Simulation summary

When Hf2SnNbSe8 [P3m1] is calculated with MS1, the near-Fermi-level density of states (DOS, window half-width ≈ 0.4 eV) is 0.215 states/eV per atom.
When Rb2MnF5Br [I4mm] is calculated with PBEsol, the magnetic moment per atom is 0.33 μ_B/atom.
When AuInS2 [R-3m] is calculated with PET-OMAD-S (machine-learned potential), the Voigt–Reuss–Hill shear modulus is 15.22 GPa, the VRH-averaged elastic modulus E is 42.29 GPa, the elastic tensor component C11 is 71.03 GPa, the elastic tensor component C12 is 35.73 GPa, the elastic tensor component C13 is 52.30 GPa and the elastic tensor component C33 is 241.4 GPa.
When InSeI [C2/m] is calculated with SevenNet-l3i5+D3(BJ) (machine-learned potential) (remark: doubtful: it relaxed to a cell whose proportions differ from the given one's by over 8%), the Voigt–Reuss–Hill shear modulus is 7.76 GPa, the VRH-averaged elastic modulus E is 20.38 GPa and the ν (Hill average) is 0.313.
We ran revM11 on Ga6P5Sb [P3m1] and found that its theoretical band-gap energy is 4.69 eV.
We ran r2SCAN on Ga5As2Sb3 [Imm2] (remark: without LO-TO splitting) and found that its highest Γ-point phonon frequency is 254 cm^-1.
We ran MS-B86bl on Ni2AuSn [I4/mmm] (remark: doubtful: it includes the strain energy of another functional's geometry) and found that its formation energy per atom is -0.14 eV/atom.
We ran HSE06 on MgHg2ZnTeS3 [Cm] and found that its formation energy per atom is -0.67 eV/atom.
When Co6N [P-31m] is calculated with LDA, the formation energy per atom is -0.05 eV/atom.
We ran SCAN on Mg3Cu2In [P4/mmm] (ε_biax = +1.5% in the (001) plane) and found that its near-Fermi-level density of states (DOS, window half-width ≈ 0.2 eV) is 0.288 states/eV per atom.
We ran HSE06 on V2Ru [P-3m1] and found that its near-Fermi-level density of states (DOS, window half-width ≈ 0.2 eV) is 0.306 states/eV per atom, its Voigt–Reuss–Hill shear modulus is 120.6 GPa, its VRH-averaged elastic modulus E is 314.9 GPa, its elastic tensor component C11 is 420.6 GPa, its elastic tensor component C12 is 181.0 GPa and its elastic tensor component C13 is 208.2 GPa.
We ran r2SCAN on Mg3Zn2Se5 [I-4m2] (+3% uniaxial strain along [110], other dimensions held) and found that its E_strained − E_unstrained is 4.916 meV/atom and its uniaxial tensile stress (negative in compression) is 2.096 GPa.
We ran HSEsol on Ru2ZrGe [P4/mmm] and found that its near-Fermi-level density of states (DOS, window half-width ≈ 0.4 eV) is 0.124 states/eV per atom and its highest phonon frequency at q = 0 for the cell used in the calculation is 295.0 cm^-1.
We ran PBEsol on Mg2PbSnS4 [P2/m] and found that its mean atomic volume is 21.2 A^3/atom.
We ran TPSS on V2NAs [P63/mmc] and found that its near-Fermi-level density of states (DOS, window half-width ≈ 0.2 eV) is 0.767 states/eV per atom.
We ran rVV10 on InGaSe2Te [Cm] ((001) biaxial strain, ε∥ = -2.25%, ε⊥ = 0) and found that its min. optical phonon freq. at Γ (imag. as negative) is 10.18 cm^-1.
When MgCd2As2 [P-3m1] is calculated with WC, the min. optical phonon freq. at Γ (imag. as negative) is 70.30 cm^-1.
When CaTlSbBr2Cl4 [C2] is calculated with PBEsol (remark: doubtful), the electron effective mass is 1.11 m_0.
We ran r2SCAN on Zn2STe [P3m1] (ε_biax = -1.2% in the (11-20) plane) and found that its E_strained − E_unstrained is 2.427 meV/atom and its avg. in-plane stress (+ = tension) is -1.357 GPa.
We ran SevenNet-l3i5 (machine-learned potential) on SrMn2Sb2 [P-3m1] (-1% biaxial strain in the (0001) plane) (remark: not the ground state) and found that its mean atomic volume is 28.2 A^3/atom.
We ran HSE06 on Cs5K3S2Se2 [Cm] (uniaxial [100] strain of +2.4%, laterally clamped) and found that its theoretical band-gap energy is 2.72 eV.
We ran PBEsol on MoAlB4 [P6/mmm] (-0.8% [1-100] uniaxial strain) and found that its ⟨ε⊥⟩ is 0.153 %.
We ran PBEsol on BeGeN2 [I-42d] and found that its bulk modulus B is 202 GPa.
We ran PET-OMat-S (machine-learned potential) on Mn4Pd3Pt [P4/mmm] (remark: not the ground state) and found that its elastic tensor component C44 is 80.80 GPa, its ν (Hill average) is 0.339, its polycrystalline longitudinal sound velocity is 4.199 km s⁻¹, its transverse sound velocity vt of the polycrystalline aggregate is 2.072 km s⁻¹ and its θD from the mean sound velocity is 279.9 K.
When Au2Ni2SnSb [I4mm] is calculated with SevenNet-l3i5 (machine-learned potential), the elastic tensor component C44 is 25.79 GPa, the ν (Hill average) is 0.385, the polycrystalline longitudinal sound velocity is 3.598 km s⁻¹, the transverse sound velocity vt of the polycrystalline aggregate is 1.554 km s⁻¹ and the θD from the mean sound velocity is 199.7 K.
When Mn2FeAl [P4/mmm] (on the lattice of Mn2FeGa) is calculated with r2SCAN (remark: doubtful: it relaxed to a cell whose proportions differ from the given one's by over 8%), the magnetic moment per atom is 2.29 μ_B/atom.
We ran PBEsol on L12 CrPt3 [Pm-3m] (+1.5% biaxial strain in the (001) plane) and found that its min. optical phonon freq. at Γ (imag. as negative) is 114.9 cm^-1.
We ran r2SCAN on CaYAgIn [F-43m] (remark: doubtful: two programs disagree under PBEsol) and found that its λe-ph is 0.478.
When ScPtPdIn [F-43m] (ε_biax = -1.2% in the (111) plane) is calculated with PBEsol, the min. optical phonon freq. at Γ (imag. as negative) is 81.61 cm^-1.
When ScGaN2 [R-3m] is calculated with PET-OMat-S (machine-learned potential), the min. optical phonon freq. at Γ (imag. as negative) is 119.3 cm^-1, the directionally averaged lattice thermal conductivity κL at 300 K is 8.121 W m⁻¹ K⁻¹, the lattice thermal conductivity perpendicular to the c axis at 300 K is 8.514 W m⁻¹ K⁻¹, the c-axis phonon thermal conductivity κph at T = 300 K is 7.333 W m⁻¹ K⁻¹ and the average κL at 300 K (isotopically pure) is 8.150 W m⁻¹ K⁻¹.
In the lab, LaNi2P2 (I4/mmm) shows a volume of 15.47 Å³/atom (diffraction). We ran PBEsol on LaNi2P2 [I4/mmm] and found that its mean atomic volume is 14.9 A^3/atom.
When SrPbCd2O2S2 [P3m1] is calculated with rev-vdW-DF2, the mean atomic volume is 22.3 A^3/atom.